Simulation summary

[hybrid DFT (HSE06)] strontium hafnium oxide (space group Imma, orthorhombic): volume = 13.7 Å³/atom
[MACE-MPA-0 (machine-learned potential)] Ru5Cu (space group P-6m2): volume = 13.7 Å³/atom
[DFT-PBEsol] BGa₂InP₄ (space group Cm, monoclinic): volume = 18.9 Å³/atom
[SOGGA] α-yttrium dicarbide, biaxially strained by -2% in the (001) plane: volume = 12.8 Å³/atom [experiment: unstrained YC2 (I4/mmm): volume = 13.95 Å³/atom (diffraction)]
[DFT-PBEsol] KPbSb (space group P4/nmm): volume = 37.8 Å³/atom
[MS2] MoP (space group P-6m2): volume = 14.4 Å³/atom [experiment: volume = 14.35 Å³/atom (diffraction)]
[DFT-PBEsol] CoPt₂ (space group Immm, orthorhombic): volume = 13.7 Å³/atom
[BEEF-vdW] AgF₆GaSn (space group P3, trigonal), biaxially strained by -3% in the (0001) plane: volume = 15.3 Å³/atom
[hybrid DFT (HSE06)] HfNbSn (space group I4mm, tetragonal): volume = 20.2 Å³/atom
[DFT-PBEsol] MoPt₃ (space group P6₃/mmc, hexagonal): volume = 15.0 Å³/atom
[PET-OMAD-S (machine-learned potential)] ScAuSe2 (space group R3m): volume = 22.7 Å³/atom
[DFT (LDA)] bismuth oxyselenide (space group I4/mmm, tetragonal): volume = 17.7 Å³/atom [experiment: volume = 18.49 Å³/atom (diffraction)]
[BEEF-vdW] CuFeN (space group P4/nmm, tetragonal): volume = 10.3 Å³/atom
[DFT (LDA)] D03 triiron aluminide: volume = 11.0 Å³/atom
[PET-OMAD-S (machine-learned potential)] Ga (space group Cmcm): volume = 17.9 Å³/atom [experiment: volume = 18.68 Å³/atom (257 K, diffraction)]
[DFT-PBEsol] burnt lime, biaxially strained by +1.6% in the (111) plane: volume = 13.8 Å³/atom [experiment: unstrained CaO (Fm-3m): volume = 13.92 Å³/atom (298 K, diffraction)]